First-principles data

Formula, Symmetry, System, Theory, Remark, Result, lab value
Sn2Ge9C, P3m1, -, N12, -, ΔHf 0.31 eV atom⁻¹, -
EuCuGe3, I4mm, -, MACE-MPA-0 (machine-learned potential), -, bulk modulus 62 GPa, -
TiNbCN, P4mm, -, MACE-MPA-0 (machine-learned potential), -, ΔHf -1.07 eV atom⁻¹, -
Na2BaSnCl6, R3, -, LDA, -, cell volume per atom 26.6 Å3/atom, -
BeTe, F-43m, +0.75% uniaxial strain along [001], N12-SX, -, computed band gap Eg 2.71 eV, unstrained BeTe (F-43m): band gap = 2.8 eV
SnGe5, P3m1, at 4.5 GPa, SevenNet-l3i5 (machine-learned potential), without LO-TO splitting, top zone-centre optical mode 259 cm^-1, -
SrLuCuS3, Cmcm, -, r2SCAN, without LO-TO splitting, top zone-centre optical mode 309 cm^-1, -
VPdAl2, P4/mmm, -, PET-MAD-S 1.6 (machine-learned potential), without LO-TO splitting, top zone-centre optical mode 369 cm^-1, -
CoPt4Ni, P4/mmm, -, PBEsol, -, ΔHf -0.08 eV atom⁻¹, -
VCoGe, P6_3/mmc, (0001)-plane biaxial strain: -1.6%, vdW-DF3-opt1, -, cell volume per atom 11.9 Å3/atom, -
Mg2LaCuP3, P6_3/mmc, -, HSE06, -, minimum optical phonon frequency ω_min at the Γ point (imaginary modes negative) 24.81 cm^-1, -
ordered W0.625Mo0.375, Im-3m, -, HSE06, doubtful: it includes the strain energy of another functional's geometry, ΔHf 0.00 eV atom⁻¹, -
InSbSe2, R-3m, -, PBEsol, -, bulk modulus 47 GPa, -
W2MoS6, Cm, (001)-plane biaxial strain: +1.2%, rVV10, -, E(ε) − E(0) 2.256 meV per atom; average in-plane stress (tensile positive) 1.572 GPa, -
D022-Mn3Ga, -, -, optB88-vdW, -, computed band gap Eg 0.00 eV, "band gap = 0 eV (tetragonal DO22, a metal, no gap)"
ZrTaMoSi6, P2, -, SCAN, -, density of electronic states g(E) within roughly 0.2 eV on either side of the Fermi level 0.277 states/eV per atom, -
Nb2IrPt5, I4/mmm, -, PET-OMat-S (machine-learned potential), without LO-TO splitting, top zone-centre optical mode 168 cm^-1, -
Cs2GeCl5I, I4mm, -, HISS, -, computed band gap Eg 2.58 eV, -
YZrIr2Al, I-4m2, +1.2% [001] uniaxial strain, r2SCAN+SOC, -, density of electronic states g(E) within roughly 0.2 eV on either side of the Fermi level 0.633 states/eV per atom; E(ε) − E(0) 1.212 meV per atom; uniaxial stress (tension positive) 1.663 GPa, -
BeCd2ZnSe4, R3m, -, r2SCAN, -, minimum optical phonon frequency ω_min at the Γ point (imaginary modes negative) 27.11 cm^-1; average κL at 300 K 3.077 W/m·K; lattice thermal conductivity κ⊥ (normal to c) at 300 K 3.637 W/m·K; direction-averaged lattice contribution to the thermal conductivity at 300 K with every element isotopically pure 3.147 W/m·K, -
chalcopyrite-type CuPN2, -, -, r2SCAN, -, cell parameter a 4.460 Å; c-axis length 7.671 Å; calculated density 5.334 g/cm3; avg. NN distance rNN 1.757 Å; d_min(P–first shell) 1.643 Å; longest P bond length in the first coordination shell 1.643 Å, "a = 4.503, c = 7.616 Å (powder X-ray diffraction)"
MgCdSnS3, P3m1, (11-20)-plane biaxial strain: +1%, PBEsol, -, minimum optical phonon frequency ω_min at the Γ point (imaginary modes negative) 62.96 cm^-1, -
Ca2Ta2O7 (calcium pyrotantalate), P-1, -, HSE06, -, computed smallest valence-to-conduction band gap at the same k-point 5.922 eV, -
ScTi5, P-62m, -, PBEsol, -, ΔHf 0.03 eV atom⁻¹, -
SrNa2SiSSe3, Cm, -, r2SCAN, without LO-TO splitting, top zone-centre optical mode 500 cm^-1, -
CsRb2KI4, Cmmm, -, SOGGA11-X, -, computed band gap Eg 6.14 eV, -
ordered Ta1.5Nb0.5Mo, P4/mmm, -, PBEsol+DMFT, -, max. long-lived d moment (PM state) 0.139 μB; largest equal-time local magnetic moment of any d shell 1.740 μB; quasiparticle mass renormalisation 1.066, -
CuMg2As2O8, P-1, -, r2SCAN, doubtful, hole eff. mass (directional harmonic avg.) 3.349 m_e, -
ordered Ga0.75Al0.25N, I-42m, (001)-plane biaxial strain: +2.4%, PBEsol, -, computed band gap Eg 2.06 eV, "Ga0.75Al0.25N (alloy, amorphous): optical gap = 4.1 eV (film, from transmission cutoff near 300 nm, UV-visible transmission)"
Co2Al2PbSi, Imma, -, PBEsol+SOC, -, density of electronic states g(E) within roughly 0.4 eV on either side of the Fermi level 0.460 states/eV per atom; largest local spin magnetic moment μ_spin 0.526 μB; max. abs. orbital moment on a single atom 0.014 μB, -
InGa2Zn, R-3m, -, PBEsol, without LO-TO splitting, top zone-centre optical mode 199 cm^-1, -
AlTlBiAsTe4, P2/m, -, PET-OMat-S (machine-learned potential), -, highest zone-center phonon frequency of the computed cell 140.7 cm^-1, -